First-principles data

CsKWF6 [I-4m2] by LDA => mean atomic volume 16.9 Å³/atom
galena (PbS) [Fm-3m] by PBE => mean atomic volume 27.0 Å³/atom; vs expt.: volume = 26.06 Å³/atom (250 K, diffraction)
tetragonal Ruddlesden-Popper Sr₃Hf₂O₇ by PBE => mean atomic volume 14.9 Å³/atom
ErCuSn [F-43m] by PBEsol => mean atomic volume 21.8 Å³/atom
tetragonal Ru₂Sn₃ by PET-MAD-S 1.6 (machine-learned potential) => mean atomic volume 19.1 Å³/atom; vs expt.: volume = 18.88 Å³/atom (diffraction)
MgSnO₂ [#99] by SevenNet-0+D3(BJ) (machine-learned potential) => mean atomic volume 16.1 Å³/atom
PtAu [#187] by r2SCAN => mean atomic volume 16.4 Å³/atom
rutile HfO2 [P42/mnm] by SevenNet-l3i5 (machine-learned potential) => mean atomic volume 12.7 Å³/atom; vs expt.: HfO2 (P21/c): volume = 11.53 Å³/atom (diffraction)
MgZn2O3 [Imm2], -1.2% uniaxial strain along [001] by SevenNet-0 (machine-learned potential) => mean atomic volume 12.4 Å³/atom
ordered Ge₀.₁₂₅Si₀.₈₇₅ [#146] by CHGNet 0.3.0 (machine-learned potential) => mean atomic volume 19.4 Å³/atom
Cd₂Hg₆S₅Se₃ [#156] by Stillinger-Weber (force field) => mean atomic volume 26.1 Å³/atom
γ-CuI [F-43m] by PBE+D3 => mean atomic volume 28.0 Å³/atom; vs expt.: volume = 27.74 Å³/atom (diffraction)
Ge₂Ga₂S₅ [#164] by rev-vdW-DF2 => mean atomic volume 19.3 Å³/atom
HfZrSiO₆ [#156] by PBE => mean atomic volume 10.1 Å³/atom
MnCo [#166], under uniaxial strain of +2% in the [112̄0] direction by PBE => mean atomic volume 10.6 Å³/atom
MoReSn2S8 [P3m1], -1.2% uniaxial strain along [11-20] by PBE+D3(BJ) => mean atomic volume 19.5 Å³/atom